GGA-PBEsol gives the copper (111) surface with a quarter of its top-layer atoms replaced by platinum (remark: the added element's arrangement is assumed) a work function φ of 5.17 eV. GGA-PBEsol gives the iridium (111) surface with a quarter of its top-layer atoms replaced by ruthenium (remark: the added element's arrangement is assumed) a work function φ of 5.51 eV. optB88-vdW//rev-vdW-DF2 gives the (111) surface of Rh2Si (Pnma) (outer planes as cut: Rh/Rh/Si/Si at depths of 0.0/0.2/0.8/1.0 Å, axes: 5.5 × 3.9 × 7.4 Å) (remark: not checked against measurements) a work function φ of 4.66 eV. RPBE on rescaled PBEsol geometries predicts that the (111) surface of NiSi2 (fluorite structure, unreconstructed, terrace ending in a whole Si-Ni-Si layer) (remark: not checked against measurements) has a work function φ of 4.48 eV. In the lab, Al (Fm-3m) shows a work function of 4.1 eV (typical value). GGA-PBEsol gives the (331) surface of Al (Fm-3m) (unreconstructed, vicinal to (111)) (remark: not checked against measurements) a work function φ of 4.07 eV. Experiment gives Mo (Im-3m) a work function of 4.55 eV (zero-temperature intercept of linear fit in T). GGA-PBEsol gives the molybdenum(311) surface (Im$\bar{3}$m) (vicinal to (211), no surface reconstruction) (remark: not checked against measurements) a work function φ of 3.99 eV. r2SCAN+rVV10//rev-vdW-DF2 gives the (111) surface of CuAl (C2/m) (outer planes as cut: Al2/Cu2/Al2/Cu at depths of 0.0/0.4/0.7/1.5 Å, axes: 12.1 × 4.1 × 6.9 Å) (remark: not checked against measurements) a work function φ of 4.36 eV. Experimentally, Ru (hcp, P63/mmc) has a work function of 4.71 eV (298 K). r2SCAN+rVV10 on rescaled PBEsol geometries predicts that the ruthenium metal(01$\bar{1}$9) surface (P6$_{3}$/mmc) (vicinal to (0001), no surface reconstruction) (remark: not checked against measurements) has a work function φ of 4.84 eV. Measurements on NiAl (CsCl structure (B2), Pm-3m) find a work function of 4.81 eV ((110) face, photoemission low-energy cutoff). r2SCAN+rVV10//rev-vdW-DF2 gives the nickel monoaluminide(111) surface (Pm$\bar{3}$m) (outer planes as cut: Ni/Al/Ni/Al at depths of 0.0/0.8/1.7/2.5 Å) (remark: not checked against measurements) a work function φ of 4.48 eV. r²SCAN gives cleavage along a (111) plane doped with As at Rh sites in metallic rhodium (Fm$\bar{3}$m) (As at the cleaved surface after relaxation, As areal density 4.0 nm⁻², i.e. 1 per 4 in-plane primitive cells, uncharged cell, interlayer spacing 2.19 Å at the cut) a work function φ (of the face with As) of 4.83 eV. Measurements on WSi2 (I4/mmm) find a work function of 4.62 eV. RPBE//rev-vdW-DF2 predicts that the tungsten disilicide(102) surface (I4/mmm) (outer planes as cut: Si/Si/W/Si at depths of 0.0/0.4/0.8/1.2 Å, axes: 3.2 × 3.2 × 7.9 Å) (remark: not checked against measurements) has a work function φ of 4.92 eV. Experimentally, Ni2Si (Pnma) has a work function of 4.79 eV (polycrystal). optB88-vdW//rev-vdW-DF2 predicts that the dinickel silicide(101) surface (Pnma) (outer planes as cut: Si/Si/Ni/Ni at depths of 0.0/0.8/1.1/1.4 Å, axes: 5.0 × 3.7 × 7.0 Å) (remark: not checked against measurements) has a work function φ of 4.84 eV. r2SCAN+rVV10 on rescaled PBEsol geometries predicts that the cobalt disilicide(335) surface (unreconstructed fluorite lattice, miscut from (111), terraces capped by a whole Si-Co-Si triple layer, third most favourable edge in PBEsol with chemical potentials halfway between their limits, 4-coordinate Co as the most undercoordinated atom, 1 Si atom missing per repeat compared with the bulk and terraces) (remark: not checked against measurements) has a work function φ of 4.74 eV.